Calculated properties

tetragonal strontium stannate by DFT-r2SCAN -> heat of formation -2.54 eV atom⁻¹
Co$_3$CuNi$_4$ (P2/m) by optB88-vdW (remark: doubtful: it includes the strain energy of another functional's geometry) -> heat of formation 0.05 eV atom⁻¹
HgPb$_2$SnTe$_4$ (P4/mmm), biaxial ε$_∥$ = +4.5%, (110) plane by PET-MAD-S 1.6 (machine-learned potential) -> strain energy per atom 32.58 meV per atom, direction-averaged in-plane stress σ$_{ip}$ (positive for tension) 3.135 GPa
MoNbO$_8$Ti$_2$ (C2/m) by DFT-PBE -> DOS within ~0.4 eV of E$_F$ 0.412 states/eV per atom, spin polarization near E$_F$ 23.75 %, maximum atom-resolved spin moment 1.125 μ_B
AgCs$_2$S$_4$Ta (Fddd) by PET-MAD-S 1.6 (machine-learned potential) -> mean atomic volume 33.0 A^3/atom; vs measured: volume 32.40 Å³/atom (diffraction)
scheelite calcium tungstate, biaxial ε$_∥$ = -1%, (001) plane by DFT-PBE -> a-axis lattice constant 5.243 Å, length of lattice vector c 11.58 Å, theoretical density 6.008 g/cm3, average nearest-neighbor distance 1.909 Å, shortest O–neighbor distance in the first coordination shell 1.797 Å, longest center-to-vertex distance in the O coordination polyhedron 1.797 Å; vs measured: unstrained CaWO4 (scheelite, I41/a): a = 5.243, c = 11.376 Å (single crystal, single-crystal X-ray diffraction), density 6.16 g/cm³
nickel trialuminide (NiAl$_3$) (R$\bar{3}$m) by DFT-PBE -> DOS within ~0.2 eV of E$_F$ 0.312 states/eV per atom, average v$_F$ 6.858 10⁵ m/s
MgS3 (Pmm2) by DFT-PBE -> heat of formation -0.41 eV atom⁻¹
In4NSb3 (P-4m2) by WC -> mean atomic volume 29.1 A^3/atom
AlS$_4$Ta (Cmmm) by DFT-PBEsol -> DOS within ~0.2 eV of E$_F$ 0.161 states/eV per atom
HILi$_6$S$_2$ (C2), biaxial ε$_∥$ = -1.5%, (001) plane by HSE06@PBE -> calculated minimum vertical band gap 4.781 eV
PSbZn$_3$ (Pmm2), biaxial ε$_∥$ = +2.4%, (001) plane by SCAN -> calculated VBM–CBM gap 0.00 eV
BrHg$_4$PTe$_2$ (Pmm2) by DFT-PBE -> theoretical density 6.937 g/cm3, average nearest-neighbor distance 2.656 Å, a-axis lattice constant 4.560 Å, length of lattice vector b 9.508 Å, length of lattice vector c 6.450 Å, d$_{avg}$ (Hg site to first-shell neighbours) 2.682 Å
tetrairon nitride (Fe$_4$N) (Pm$\bar{3}$m), +0.5% uniaxial strain parallel to [001] by DFT-PBE -> DOS within ~0.2 eV of E$_F$ 0.868 states/eV per atom, spin polarization near E$_F$ -66.80 %, maximum atom-resolved spin moment 2.944 μ_B; vs measured: unstrained Fe4N (γ', Pm-3m): ordered moment 2.01 μB (for Fe, Fe(II) face-centre site, neutron or hyperfine field)
FeGeTe$_4$Tl$_2$ (I$\bar{4}$2m) by DFT-PBEsol -> maximum atom-resolved spin moment 3.078 μ_B
C$_6$Si$_5$Sn (R3), -2.25% uniaxial strain parallel to [1$\bar{1}$00] by DFT-r2SCAN -> calculated minimum vertical band gap 2.786 eV
YPtSb (F-43m), +2% biaxial strain in the (001) plane, other dimensions held by DFT-PBE -> lowest Γ-point phonon frequency excluding acoustic modes (imaginary reported as negative) 106.2 cm-1
Al$_2$NiRu (P4/mmm), [100] axis strained by -1.5%, remaining dimensions unchanged by DFT-r2SCAN -> calculated VBM–CBM gap 0.00 eV
AlW (P4/mmm) by DFT-PBE (remark: doubtful: the cell is unstable against strain in DFT) -> elastic stiffness constant C$_{11}$ 426.0 GPa, elastic stiffness constant C$_{12}$ 69.98 GPa, elastic stiffness constant C$_{13}$ 115.9 GPa, elastic stiffness constant C$_{33}$ 302.6 GPa, elastic stiffness constant C$_{44}$ 78.98 GPa
Sn2SSe, sheet by DFT (LDA) -> calculated minimum vertical band gap 1.101 eV
BaSr2Ti3O9 (Cmmm) by rigid-ion Morse (force field) -> lowest Γ-point phonon frequency excluding acoustic modes (imaginary reported as negative) 94.36 cm-1
rock-salt sodium fluoride (Fm$\bar{3}$m), pressurized to 8 GPa by PBE+D3 -> calculated minimum vertical band gap 7.351 eV; vs measured: NaF (Fm-3m) at ambient pressure: band gap 11.5 eV (approximate)
ordered Sn$_{0.5}$Ge$_{0.5}$ (P6$_3$mc) by PET-OMAD-S (machine-learned potential) -> mean atomic volume 28.5 A^3/atom
high quartz (silica), -4.5% uniaxial strain parallel to [1$\bar{1}$00] by DFT-PBEsol -> a-axis lattice constant 4.924 Å, length of lattice vector c 5.692 Å, theoretical density 2.442 g/cm3, average nearest-neighbor distance 1.612 Å, shortest O–neighbor distance in the first coordination shell 1.610 Å, longest center-to-vertex distance in the O coordination polyhedron 1.617 Å; vs measured: unstrained SiO2 (β-quartz, P6222): a = 5.01, c = 5.446 Å, density 2.53 g/cm³
CdTiO3 (R3c) by DFT-r2SCAN -> mean atomic volume 11.3 A^3/atom; vs measured: CdTiO3 (Pna21): volume 11.03 Å³/atom (diffraction)
TaNb2PO10 (Pm), on the lattice of TaNb2VO10 by vdW-DF-C09 -> calculated VBM–CBM gap 0.98 eV
NbO$_8$TiV$_2$ (Cmmm), biaxial ε$_∥$ = +1.2%, (100) plane by DFT-r2SCAN -> DOS within ~0.4 eV of E$_F$ 0.310 states/eV per atom, spin polarization near E$_F$ 99.48 %, maximum atom-resolved spin moment 1.157 μ_B, strain energy per atom 5.589 meV per atom, direction-averaged in-plane stress σ$_{ip}$ (positive for tension) 6.858 GPa
cubic titanium carbide, pressurized to 2.5 GPa by DFT-r2SCAN -> a-axis lattice constant 4.319 Å, theoretical density 4.935 g/cm3, average nearest-neighbor distance 2.160 Å, shortest Ti–neighbor distance in the first coordination shell 2.160 Å, longest center-to-vertex distance in the Ti coordination polyhedron 2.160 Å, relative change in volume ΔV/V$_0$ -0.937 %; vs measured: TiC (Fm-3m) at ambient pressure: a = 4.32 Å; TiC (cubic fcc, Fm-3m) at ambient pressure: density 4.91 g/cm³
yttrium niobate (YNbO$_4$) (P$\bar{4}$m2) by GW (G₀W₀@PBE) -> calculated VBM–CBM gap 2.88 eV; vs measured: YNbO4 (C2/c): optical gap 4.1 eV (absorbance spectrum)
demicheleite-(Cl) (BiSCl) (Pnma) by PET-OMat-S+D3(BJ) (machine-learned potential) -> mean atomic volume 25.3 A^3/atom; vs measured: volume 25.79 Å³/atom (diffraction)
ordered AlSe$_{0.875}$S$_{0.125}$ (P3m1) by PET-MAD-S 1.6+D3(BJ) (machine-learned potential) -> bulk modulus B$_0$ 37 GPa
CrLiO$_4$Si (Pnma) by DFT-r2SCAN -> calculated band gap on the k-point mesh, which may exceed the true gap (0 if below 0.1 eV) 2.19 eV